Simulation summary

Compound  Symmetry  Case  Method  Remark  Result  experimental value
CrAsO4  Pnma  -  r2SCAN meta-GGA  -  density ρ 4.72 g/cc; cohesive energy per atom 4.73 eV/atom  -
cubic Mn3OsN  Pm-3m  -  r2SCAN meta-GGA  -  cell volume per atom 11.9 Å^3/atom  -
cubic Sr2FeTiO6  Fm-3m  -  r2SCAN+U  -  ΔEf -2.81 eV/atom  -
rhombohedral Rb3BiBr6  R-3c  -  DFT (PBE)  -  density ρ 3.61 g/cc; signed distance to the hull of all other phases (positive above) -10 meV per atom; cohesive energy per atom 2.72 eV/atom  Rb3BiBr6 (phase not stated): density 4.19 g/cm³ (single crystal)
BOBr  P41  -  r2SCAN meta-GGA  -  density ρ 2.53 g/cc; signed distance to the hull of all other phases (positive above) 77 meV per atom; cohesive energy per atom 5.05 eV/atom  -
alpha-lead dioxide  Pbcn  -  r2SCAN meta-GGA  -  density ρ 9.66 g/cc; signed distance to the hull of all other phases (positive above) -44 meV per atom; cohesive energy per atom 3.80 eV/atom; DOS at the Fermi level 0.02 per eV per atom  density 9.867 g/cm³ (scrutinyite, X-ray density); PbO2 (P42/mnm): cohesive energy 970.7 kJ/mol, or 3.354 eV per atom (standard enthalpy of atomisation at 298 K)
tetragonal barium zincate  I-42d  treated as non-magnetic  r2SCAN+U  -  ΔEf -2.25 eV/atom  -
trigonal LuRu2C2  P-3m1  -  r2SCAN meta-GGA  -  density ρ 10.65 g/cc; signed distance to the hull of all other phases (positive above) 75 meV per atom; cohesive energy per atom 6.63 eV/atom; DOS at the Fermi level 0.56 per eV per atom  -
ZnMn3O2Cl4  C2  -  r2SCAN+U+rVV10  -  net magnetization 0.00 μB/atom  -
allabogdanite (Fe2P)  Pnma  -  r2SCAN meta-GGA  -  stabilisation energy of non-collinear magnetic order with respect to the lowest-energy collinear order 0.0 meV per magnetic atom; energy lowering due to spin noncollinearity with the structure frozen 0.0 meV per magnetic atom; energy lowering from the most stable planar or collinear to a non-coplanar spin structure 0.0 meV per magnetic atom; E(trial's own order) − E(lowest order found, collinear or not) 0.0 meV per magnetic atom; m_net per magnetic atom (spins free to rotate) 3.06 μB; net magnetization after relaxing the spin orientations 1.07 T  -
trigonal YCuSe2  P3m1  -  HSE06 hybrid DFT  -  cell volume per atom 23.5 Å^3/atom  -
monoclinic boron phosphate  Cc  -  PBE0  -  calculated minimum direct energy gap 9.94 eV; density ρ 2.68 g/cc; signed distance to the hull of all other phases (positive above) 8 meV per atom  BPO4 (tetragonal, I-4): density 2.807 g/cm³ (X-ray density, hydrothermally grown)
RhO(OH)  P212121  -  r2SCAN meta-GGA  -  density ρ 6.89 g/cc; cohesive energy per atom 4.38 eV/atom  -
Cu2MgSiS4  Pmn21  -  DFT (PBE)  -  cell volume per atom 19.1 Å^3/atom  volume 18.83 Å³/atom (293 K, diffraction)
monoclinic Mo18O49  P2/m  -  r2SCAN+U  the magnetic order is undecided  net magnetization 0.06 μB/atom  -
orthorhombic LaY2GaO6  Cmc2_1  temperature: 300  Boltzmann equation in PET-MAD, on a structure that the potential relaxed and DFT didn't  -  average lattice thermal conductivity at 300 K from the Boltzmann transport equation with a machine-learned potential 3.22 W/m-K; mean relative phonon linewidth at 300 K (BTE, machine-learning potential) 3.0 %  -
hexagonal Zr2Mo3B14  P-6m2  -  r2SCAN meta-GGA  -  cell volume per atom 9.0 Å^3/atom  -
tetragonal SrHg2  I4/mmm  -  r2SCAN meta-GGA  -  net magnetization 0.00 μB/atom  -
KMn2H5  P321  -  r2SCAN meta-GGA  -  density ρ 2.12 g/cc; cohesive energy per atom 2.40 eV/atom  -
Bi2CoTcO6  P21/c  -  r2SCAN meta-GGA  -  cell volume per atom 12.4 Å^3/atom  -
Tb3NiAl5  P-62m  -  r2SCAN meta-GGA  -  cell volume per atom 20.1 Å^3/atom  -
triclinic Rb3Y4Sb3S12  P-1  -  HSE06 hybrid DFT  -  calculated minimum direct energy gap 2.49 eV  -
tetragonal Ba3SnO5  I4/mcm  -  HSEsol  -  net magnetization 0.00 μB/atom  -
orthorhombic Ca9Cu7Ag2  Pmmm  -  r2SCAN meta-GGA  -  density ρ 3.54 g/cc; signed distance to the hull of all other phases (positive above) 63 meV per atom; cohesive energy per atom 2.96 eV/atom; DOS at the Fermi level 0.48 per eV per atom  -